| Formula | Symmetry | System | Theory | Remark | Result | measured |
|---|---|---|---|---|---|---|
| Ta2Mo | C2/m | (100) surface, 12.0 Å film | PET-OMAD-S (machine-learned potential) | - | surface energy γ 3.08 J/m² | - |
| MgYAu2 (1 1 0) | P4/mmm | film 4.8 angstroms in thickness | DFT-HSE06 | doubtful: it includes the strain energy of another functional's geometry | surface energy γ 0.88 J/m² | - |
| Mg2HgZnS4 | P3m1 | (11-20) surface, 9.9 Å film | DFT-HSE06 | - | surface energy γ 0.42 J/m² | - |
| Ca3Pd2Ag | P4/mmm | (110) surface, 10.0 Å film | DFT-HSE06 | - | work function φ 2.92 eV | - |
| ZrGeO4 | I41/amd | - | DFT-PBEsol | - | Debye temperature from elastic constants 581.4 K | - |
| InAl3N3P | Pm | - | DFT-HSE06 | - | calculated max. energy gap near E_F 0.718 eV; calculated electronic gap between occupied and empty levels 0.718 eV | - |
| Mg2GaAlIn2O8 | Cm | - | DFT-PBEsol | - | calculated bandgap energy 1.79 eV | - |
| CdZnO2 | P2 | Ga_Cd (site 2 of 2), site fraction 1/6 | DFT (LDA) | - | calculated electronic gap between occupied and empty levels 0.000 eV | - |
| Pt2CuAl | P4/mmm | Ge_Cu, site fraction 1/8 | DFT (LDA) | doubtful: it includes the strain energy of another functional's geometry | energy of substitution 0.42 eV | - |
| open-framework Si (Si24) | - | Pb_Si (site 3 of 3), site fraction 1/60 | TASK | - | calculated max. energy gap near E_F 0.928 eV; calculated electronic gap between occupied and empty levels 0.928 eV | undoped Si (Cmcm): band gap 1.29 eV (powder, optical absorption edge) |
| Pb2SeTe (1 0 0) | Pmmn | film 8.8 angstroms in thickness | DFT-PBEsol | - | surface energy γ 0.30 J/m² | - |
| Rh2Al3 (0001) | P-3m1 | film 10.2 angstroms in thickness | DFT-r2SCAN | - | average nearest-neighbour interatomic distance 2.511 angstrom; height difference between the highest and lowest nuclei in the film 8.438 angstrom; smallest interatomic separation 2.488 angstrom | - |
| BaSr4InAl5 | P-6m2 | - | DFT-PBEsol | - | DOS near E_F (about ±0.4 eV) 0.599 states/eV per atom | - |
| Mg3ZnAg2F10 | Cm | - | DFT-PBEsol | - | V/N 12.6 A^3/atom | - |
| Ti2HfIr2CoGa2 | P-4m2 | - | DFT-HSE06 | doubtful: it relaxed to a cell whose proportions differ from the given one's by over 8% | DOS near E_F (about ±0.4 eV) 0.412 states/eV per atom | - |
| Ti3NbCo8 | Cm | V_Co× (site 1 of 4), 36-atom supercell | DFT-PBEsol | - | DOS near E_F (about ±0.4 eV) 1.382 states/eV per atom | - |